DFT results

| Formula | Symmetry | Case | Theory | Remark | Highest Γ-point phonon frequency [cm^-1] | experiment |
|---|---|---|---|---|---|---|
| K₂TaNbO₆ | Fm3̄m, cubic | - | PBEsol | without LO-TO splitting | 899 | - |
| Na3As-type Rb3As | P63/mmc | +2% biaxial strain in the (0001) plane, other dimensions held | MACE-MPA-0 (machine-learned potential) | without LO-TO splitting | 89 | - |
| ThPd₂H₂ | P6/mmm, hexagonal | on the lattice of ThNi2H2 | r2SCAN | without LO-TO splitting | 1603 | - |
| cubic strontium titanate | - | +1% uniaxial strain along [001] | rigid-ion Morse (force field) | without LO-TO splitting | 690 | unstrained SrTiO3 (cubic perovskite, Pm-3m): highest zone-centre phonon = 546.1 cm⁻¹ (single crystal, 300 K, FTIR reflectivity) |
| WSeTe | - | sheet, +1% biaxial strain in its plane | PBEsol | without LO-TO splitting | 281 | - |
| TaNb₂P₃ | C2, monoclinic | - | PET-OMAD-S (machine-learned potential) | without LO-TO splitting | 396 | - |
| rock-salt silver chloride | - | - | PET-OMAD-S (machine-learned potential) | without LO-TO splitting | 117 | highest zone-centre phonon = 105 cm⁻¹ (290 K, far-infrared reflection) |
| ZrSnS₄ | - | sheet | PET-MAD-S 1.6 (machine-learned potential) | without LO-TO splitting | 352 | - |
| cadmium metaarsenate | P3̄1m, trigonal | -1.5% biaxial strain in the (0001) plane | PBEsol | without LO-TO splitting | 735 | - |
| cubic barium chloride | - | - | PBE | without LO-TO splitting | 153 | - |
| CdZnO₂ | P4̄m2, tetragonal | - | PBEsol | without LO-TO splitting | 495 | - |
| BN | P-6m2 | - | LDA | without LO-TO splitting | 1419 | BN (hexagonal, AA' stacking, P63/mmc): highest zone-centre phonon = 1367 cm⁻¹ (infrared spectroscopy) |